Calculated properties

According to PBEsol+D3(BJ), Mg2SiGePSb3 (P1) has an electron effective mass of 0.34 electron masses.

According to PBEsol, Na2Li4PSb (Pmm2) has a formation energy of -0.53 eV per atom.

At the PBEsol level, rock-salt mercury sulfide (remark: without LO-TO splitting) shows a highest zone-center phonon of 145 cm⁻¹. When HgS (P3121) is measured, the highest zone-centre phonon is 342 cm⁻¹ (Raman and infrared spectroscopy).

At the SevenNet-l3i5 (machine-learned potential) level, Sr2Pt2Si5Ge (Amm2) shows a transverse speed of sound in a polycrystal of 2.002 km/s and an elastic Debye temperature of 250.5 K.

According to PBEsol, barium hexafluorohafnate (R-3m) (remark: doubtful: two programs disagree under PBEsol) has a lowest optical phonon at the zone centre (negative if imaginary) of -44.44 cm⁻¹.

At the optB88-vdW level, ScNbSi (P4/nmm) shows a density of states within about 0.4 eV of the Fermi level of 0.798 states/eV per atom.

At the HSE06 level, InGaPSb (Pmm2) (-1.5% uniaxial strain along [100]) shows a longest distance from Sb to its first shell of neighbours of 2.757 Å and a mean transverse strain of 0.373 %.

According to r²SCAN+SOC, Zr4PtZn (Cmmm) has a volume of 20.2 Å³ per atom.

According to HSE06, SnGe (P-3m1) (at 2 GPa) has a volume of 28.0 Å³ per atom.

According to PBEsol, Ba2Sr2SSe3 (Pmmm) has a longitudinal speed of sound in a polycrystal of 4.104 km/s, a transverse speed of sound in a polycrystal of 2.365 km/s and an elastic Debye temperature of 246.9 K.

According to r²SCAN+D3(BJ), HfSn2S6 (R-3) (at 2 GPa) has a volume of 21.8 Å³ per atom.

At the r2SCAN level, AuCd2AlS4 (I-42m) shows a volume of 23.0 Å³ per atom.

According to LDA+SOC, trigonal barium disilicide (P-3m1) (-2.4% uniaxial strain along [11-20]) has a density of states within about 0.2 eV of the Fermi level of 0.323 states/eV per atom and a mean Fermi velocity of 5.805 10⁵ m/s.

At the r2SCAN level, ZnAl2HfO6 (R3) shows a lowest optical phonon at the zone centre (negative if imaginary) of 132.2 cm⁻¹, a mean electronic relative permittivity of 3.827, a long-wavelength refractive index (mean over directions) of 1.956 and a birefringence (extraordinary less ordinary index) of -0.063.

At the HISS level, WMo3Ru4 (P-6m2) shows a volume of 14.2 Å³ per atom.

At the r2SCAN level, Y3PdAg2 (P-3m1) shows a volume of 23.0 Å³ per atom.